mBEEF run on C15 V2Ta (Fd-3m, cubic) finished: DOS near EF (about ±0.2 eV) = 1.450 states/eV per atom
r2SCAN run on Al6P3AsSb2 (P3m1, trigonal), +1% uniaxial strain along [0001] finished: unit cell dimension a = 4.037 Å, lattice parameter c = 20.26 Å, ρ = 3.328 g cm⁻³, mean nearest-neighbor separation = 2.457 Å, minimum first-shell distance around Sb = 2.576 Å, largest Sb–ligand distance in the first coordination shell = 2.681 Å
r2SCAN run on ZnAu2SiS2Te2 (C2, monoclinic) finished: volume = 27 Å³/atom
GAM run on GaIn3N2As2 (Cm, monoclinic) finished: volume = 21 Å³/atom
rigid-ion Morse (force field) run on Mg2SiO4 (Fd-3m), +2% biaxial strain in the (110) plane finished: volume = 10 Å³/atom [experimental value: unstrained Mg2SiO4 (Fd-3m): volume = 9.36 Å³/atom (diffraction)]
r2SCAN run on BaMgZn (P4/nmm) finished: ρph(300 K) in the ab plane = 20.39 μΩ-cm, electron-phonon coupling parameter = 0.422, mean free path of electrons at 300 K = 6.019 nm
SOGGA run on ordered PbSe0.5Te0.5 (P4/nmm, tetragonal), +0.8% biaxial strain in the (001) plane finished: E_strain = 1.681 meV atom⁻¹, half-trace of the in-plane stress tensor (compression negative) = 1.099 GPa
HSE06 run on Au2ThCs2Se4 (C2/m, monoclinic) finished: theoretical min. direct gap = 2.127 eV
PET-OMAD-S (machine-learned potential) run on AlMoSb (I4mm, tetragonal) finished: shear modulus (VRH average) = 115.4 GPa, modulus of elasticity (Hill average) = 275.3 GPa, elastic constant C11 = 263.1 GPa, elastic constant C12 = 95.23 GPa, elastic constant C13 = 78.21 GPa, elastic constant C33 = 314.9 GPa
HSE06 run on anticotunnite lithium oxide, +1% uniaxial strain along [010] finished: theoretical Eg = 7.4 eV [experimental value: unstrained Li2O (Fm-3m): band gap = 8.0 eV]
PBEsol run on RhFeF6 (R-3, rhombohedral) finished: E_f = -1.8 eV/atom
HSE06 run on Mo2N (dimolybdenum nitride) (P-31m, trigonal), on the lattice of Ta2N finished: DOS near EF (about ±0.2 eV) = 0.493 states/eV per atom
HSE06 run on Ti2N2O (C2/m, monoclinic), on the lattice of Hf2N2O finished: mean nearest-neighbor separation = 1.852 Å, average nearest-neighbor distance at the 6-coordinate Ti site = 2.170 Å
WC run on HgNaRbF6 (P312, trigonal) (remark: doubtful: a missing or small moment may come from starting with too little spin, or none) finished: E_f = -1.7 eV/atom
r2SCAN run on CsRb2I3 (P-3m1) finished: lowest zone-centre optic mode frequency (negative when imaginary) = 36.29 1/cm
PBEsol run on GaCuI4 (I-4, tetragonal), at 1.5 GPa finished: volume = 32 Å³/atom [experimental value: GaCuI4 (I-4) at ambient pressure: volume = 35.91 Å³/atom (diffraction)]
HSE12 run on Ga3In3Sb2As2P2 (Cm, monoclinic) finished: theoretical Eg = 0.9 eV
PET-OMAD-S (machine-learned potential) run on Ca2CN2I2 (C2/m, monoclinic) finished: E_f = -1.3 eV/atom
optB88-vdW run on Sc2Zn2MgO6 (R3m, rhombohedral) finished: E_f = -3.0 eV/atom
HSE06 run on VTa5 (Cmmm, orthorhombic) finished: lowest zone-centre optic mode frequency (negative when imaginary) = 77.09 1/cm
PET-OMAD-S (machine-learned potential) run on AlNb (Cmmm, orthorhombic) finished: E_f = -0.3 eV/atom
optB86b-vdW run on Ga3Ba3Ge2SbO14 (P321, trigonal) (remark: doubtful: it includes the strain energy of another functional's geometry) finished: E_f = -2.4 eV/atom
HSE06 run on Ta4GeSn3 (Cm) finished: DOS near EF (about ±0.2 eV) = 0.536 states/eV per atom
HSE06 run on Sn2PtSrSi (I4mm, tetragonal), on the lattice of BaPtSn2Si finished: theoretical Eg = 0.0 eV
PBEsol run on PtBa3N (Pm-3m, cubic) finished: volume = 30 Å³/atom
rigid-ion Morse (force field) run on ZnMg2O3 (P-6m2, hexagonal), +1% biaxial strain in the (0001) plane finished: volume = 11 Å³/atom
BEEF-vdW run on Hf2VS2Se4 (C2, monoclinic), on the lattice of SnHf2S2Se4 finished: DOS near EF (about ±0.2 eV) = 0.375 states/eV per atom, spin polarization near the Fermi level = 90.59 %, highest spin magnetic moment among all atomic sites = 1.328 Bohr magnetons
PET-OMat-S (machine-learned potential) run on Mg2Rh6Ca3Sr (R3m, rhombohedral) finished: bulk modulus = 85 GPa
PBEsol run on Al5Pt4Cu (P4/m, tetragonal) finished: lowest zone-centre optic mode frequency (negative when imaginary) = 56.56 1/cm
LDA run on ordered Sn0.25Si0.25Ge0.5 (Pmm2, orthorhombic) finished: E_f = 0.1 eV/atom
HSE06 run on Sr2OI2 (Ibam) finished: theoretical min. direct gap = 4.436 eV
LDA run on ZnNaKTe2 (I-4m2, tetragonal) finished: lowest zone-centre optic mode frequency (negative when imaginary) = 60.46 1/cm